Simulation summary

WC run on monoclinic BaS2 in C2/c, No. 15 finished: average volume per atom = 28.6 Å^3/atom [expt.: volume 29.04 Å³/atom (diffraction)]
r2SCAN+D3(BJ) run on rhombohedral ordered TlGaSe1.5Te0.5 in R3m, No. 160, Sb-on-Se substitution (site 3 of 3), with 16.7% antimony finished: lattice constant a = 4.033 Å, unit cell dimension c = 49.01 Å, avg. dopant–NN distance (3 neighbors) = 2.605 Å, per-atom volume change ΔV/V_0 = 0.325 %
GGA-PBEsol run on tetragonal RuCuAl4 in I422, No. 97, neutral vacancy on the Ru sublattice, 24-atom cell, chemical potentials of the pure elements finished: defect formation energy = 2.17 eV
r²SCAN run on orthorhombic ThRu2B2 in Fddd, No. 70, (001) surface, 7.5 Å thick film finished: surface energy = 2.30 J/m^2
r²SCAN run on orthorhombic Ru2Pt in Immm, No. 71 finished: near-Fermi-level density of states (DOS, window half-width ≈ 0.2 eV) = 0.776 states/eV per atom, average v_F = 5.059 10⁵ m/s
PET-MAD-S 1.6+D3(BJ) (machine-learned potential) run on rhombohedral In2S3 in R-3c, No. 167 finished: average volume per atom = 21.9 Å^3/atom [expt.: volume 21.83 Å³/atom (diffraction)]
GGA-PBEsol run on TiTaRu2 in P4/mmm finished: lattice constant a = 3.063 Å, unit cell dimension c = 6.292 Å, mass per unit volume = 12.13 g cm⁻³, ⟨d_NN⟩ = 2.658 Å, shortest interatomic distance d_min = 2.639 Å
HSE06@PBE run on orthorhombic HfO2 in Pbca, No. 61, (001) surface, 10.2 Å thick film finished: computed VBM–CBM gap = 5.34 eV [expt.: HfO2 (phase not stated): band gap 6.0 eV (gate dielectric)]
GGA-PBE run on hexagonal TaN in P-62m, No. 189, (10-10) surface, 11.9 Å thick film finished: near-Fermi-level density of states (DOS, window half-width ≈ 0.2 eV) = 0.325 states/eV per atom
WC run on Cu, (001) surface, 19.6 Å thick film (remark: doubtful: it includes the strain energy of another functional's geometry) finished: surface energy = 1.81 J/m^2 [expt.: Cu (fcc, Fm-3m): mean surface energy 1.7 J/m²]
GGA-PBE run on hexagonal MoSiC2 in P63mc, No. 186, (11-20) surface, 7.8 Å thick film finished: near-Fermi-level density of states (DOS, window half-width ≈ 0.2 eV) = 0.503 states/eV per atom
GGA-PBE run on trigonal ordered W0.5Mo0.5C in P-3m1, No. 164, O-on-C substitution, on 1 of 18 sublattice sites (remark: doubtful: it includes the strain energy of another functional's geometry) finished: substitution energy = -2.24 eV
GGA-PBEsol run on tetragonal ordered Cd0.5Zn0.5O in P4/mmm, No. 123, (110) surface, 9.1 Å thick film finished: work function Φ = 4.76 eV
GGA-PBE run on orthorhombic CuTiGe in Cmcm, No. 63, (100) surface, 7.5 Å thick film finished: ⟨d_NN⟩ = 2.505 Å, film thickness (nucleus to nucleus) = 5.996 Å, shortest interatomic distance d_min = 2.407 Å
GGA-PBE run on CrB-type VB, (001) surface, 4.5 Å thick film (remark: doubtful) finished: near-Fermi-level density of states (DOS, window half-width ≈ 0.2 eV) = 0.442 states/eV per atom
HSE06@PBE run on trigonal ordered Mg0.25Zn0.75O in P3m1, No. 156, (11-20) surface, 6.5 Å thick film finished: VBM depth below vacuum = 7.40 eV